| formula | symmetry | system | method | remark | result | experiment |
|---|---|---|---|---|---|---|
| hafnium tin selenide HfSnSe | P4/nmm | (101)-oriented surface | r²SCAN | - | surface energy σ 0.53 J/m² | - |
| kingstonite (Rh3S4) | - | (100)-oriented surface | BEEF-vdW, on RPBE's structures | - | adsorption energy ΔE_H calculated with the BEEF-vdW functional -0.48 eV; adsorption energy ΔE_S calculated with the BEEF-vdW functional -0.78 eV; E_ads(H) − E_ads(S) (BEEF-vdW) 0.30 eV | - |
| thallium gold bromide TlAuBr3 | Cmc21 | - | HSE06+D3 | - | cell volume per atom 31.6 Å³ per atom | - |
| ZrSi2O6 | C2/c | - | HSE | - | calculated band gap Eg 5.96 eV | - |
| Na-Mg-Pb compound Na2MgPb | P63/mmc | (0001)-oriented surface | RPBE | on (0001), next to Mg, Na and Pb | dissociation barrier of adsorbed N2 (RPBE) 4.41 eV; RPBE energy barrier for dissociative chemisorption of N2(g) 4.34 eV; DFT-RPBE energy of side-by-side N2 dissociation products 2.74 eV; RPBE energy of the N2 dissociation transition state relative to the gas-phase molecule and clean surface 4.338 eV | - |
| thenardite-type cadmium orthosilicate(111) slab | - | - | r²SCAN+rVV10 | - | EA (semi-local DFT) 3.44 eV; ionization potential (semilocal DFT) 5.61 eV | - |
| tantalum rhodium silicide TaRhSi | Pnma | - | r²SCAN | - | cell volume per atom 14.5 Å³ per atom | volume = 14.51 Å³/atom (diffraction) |
| OsSbTe | P21/c | - | HSE | - | hole Fermi surface complexity factor (HSE06) 2.0; HSE06 hole effective mass along the lightest direction 0.87 m₀; mh* in the heaviest direction (HSE06) 1.60 m₀; minimum same-k energy spacing between the topmost valence band and the next near the valence band maximum in HSE06 0.10 eV; assured valence-band Fermi surface complexity factor Nv*K* from HSE06 1.5; assured hole density-of-states effective mass (HSE06) 1.45 m₀ | - |